DFT results

At the MACE-MPA-0 (machine-learned potential) level, LaCrTeO6 (space group P-31c, trigonal) ([11-20] axis strained uniaxially by +1.5%) shows a V/N of 13.8 A^3/atom.

According to SevenNet-0 (machine-learned potential), CoNiGeSi (space group P21/m) (-4.5% biaxial strain in the (001) plane) has a V/N of 12.5 A^3/atom.

At the PBEsol+D3(BJ) level, zinc-blende CdSe (space group F-43m) shows a V/N of 27.0 A^3/atom. When CdSe (P63mc) is measured, the volume is 28.05 Å³/atom (diffraction).

According to PET-OMat-S (machine-learned potential), InNbO4 (space group Cmmm, orthorhombic) ((010) plane strained biaxially by +2.4%) has a V/N of 13.4 A^3/atom. Experimentally, unstrained InNbO4 (P2/c) has a volume of 11.96 Å³/atom (diffraction).

According to GGA-PBE, InAl2AsBi2 (space group Cm) has a V/N of 31.6 A^3/atom.

At the GGA-PBEsol level, SbFeO3 (space group R3c, rhombohedral) ((0001) plane strained biaxially by +1%) shows a V/N of 12.6 A^3/atom.

At the EAM (force field) level, FeCo3 (space group P4/mmm, tetragonal) shows a V/N of 11.2 A^3/atom.

According to MACE-MPA-0 (machine-learned potential), PdNi3 (space group Cmmm, orthorhombic) ((100) plane strained biaxially by -2.4%) has a V/N of 11.9 A^3/atom.

At the PET-OMat-S (machine-learned potential) level, ordered LiGa0.5Al0.5Ge (space group Ima2, orthorhombic) shows a V/N of 18.3 A^3/atom.

According to GGA-PBEsol, Sn3CGe2 (space group I-4m2, tetragonal) ([110] axis strained uniaxially by +4.5%) has a V/N of 24.2 A^3/atom.

At the PET-OMAD-S (machine-learned potential) level, CuPt-ordered Ga2AsSb (space group R3m) shows a V/N of 25.6 A^3/atom.

According to SevenNet-l3i5 (machine-learned potential), Cu2O (space group Fm-3m, cubic) has a V/N of 11.7 A^3/atom. Experiment gives Cu2O (Pn-3m) a volume of 12.96 Å³/atom (diffraction).

At the SevenNet-0 (machine-learned potential) level, CuAgIn5Sn (space group P4mm, tetragonal) (under an applied pressure of 0.5 GPa) shows a V/N of 23.4 A^3/atom.

According to MACE-MPA-0 (machine-learned potential), Sn2Zn3O5 (space group R3m, rhombohedral) has a V/N of 14.9 A^3/atom.

At the r²SCAN+D3(BJ) level, AgAlSSe (space group R3m, rhombohedral) ((0001) plane strained biaxially by -3%) shows a V/N of 22.4 A^3/atom.

At the PET-OMat-S (machine-learned potential) level, Co2HfGa2 (space group I4/mmm, tetragonal) shows a V/N of 14.8 A^3/atom.